{"compound": "Al5NP3As", "space_group": "No. 44", "system": "(010) surface, 5.7 Å film", "method": "DFT-HSE06", "computed bandgap [eV]": 0.33}
{"compound": "BeAg2SnTe2S2", "space_group": "No. 5", "method": "SCAN", "computed bandgap [eV]": 0.76}
{"compound": "Rb2CuAuCl2Br4", "space_group": "I4/mmm", "system": "(100) surface, 3.7 Å film", "method": "HISS", "computed bandgap [eV]": 2.09}
{"compound": "HfSe", "space_group": "No. 109", "system": "(100) surface, 5.3 Å film", "method": "TASK", "computed bandgap [eV]": 0.00}
{"compound": "Ta2Ru5As", "space_group": "No. 55", "system": "(100) surface, 10.8 Å film", "method": "DFT-HSE06", "computed bandgap [eV]": 0.00}
{"compound": "PdAu", "system": "(100) slab, about 9 Å thick ({0001} on the underlying hexagonal axes), with Hg for the outermost Au", "method": "DFT-PBEsol", "computed bandgap [eV]": 0.00}
{"compound": "HNiOCl", "space_group": "R3m", "system": "(010) surface, 8.1 Å film", "method": "PBEsol+DMFT", "computed bandgap [eV]": 4.88}
{"compound": "Nb4Sn3", "space_group": "No. 139", "system": "(101) surface, 10.6 Å film", "method": "HISS", "computed bandgap [eV]": 0.00}
{"compound": "NbTe4", "space_group": "P4/mcc", "system": "(100) surface, 13.0 Å film", "method": "AM05", "computed bandgap [eV]": 0.00, "observed": "bulk NbTe4 (P4/mcc): band gap = 0 eV (metallic, no gap)"}
{"compound": "Ca2IrRhO6", "space_group": "C2/m", "method": "vdW-DF-C09", "computed bandgap [eV]": 0.00}
{"compound": "VSnSSe3", "space_group": "No. 6", "method": "rVV10", "computed bandgap [eV]": 0.00}
{"compound": "SrCaAuAg", "space_group": "No. 216", "method": "HISS", "computed bandgap [eV]": 0.00}
{"compound": "Bi2Te2S", "space_group": "C2/m", "method": "r2SCAN+D3(BJ)", "computed bandgap [eV]": 0.59, "observed": "Bi2Te2S (R-3m): band gap = 0.22 eV (polycrystal, from the Seebeck coefficient against temperature)"}
{"compound": "Ba2HfOS3", "space_group": "No. 71", "system": "(010) surface, 12.4 Å film", "method": "DFT-PBEsol", "computed bandgap [eV]": 1.36}
{"compound": "PbGeSn4S4TeSe", "space_group": "No. 8", "method": "SCAN0", "computed bandgap [eV]": 1.96}
{"compound": "YCoAl2", "system": "(001) slab, about 14 Å thick", "method": "DFT-r2SCAN", "computed bandgap [eV]": 0.00}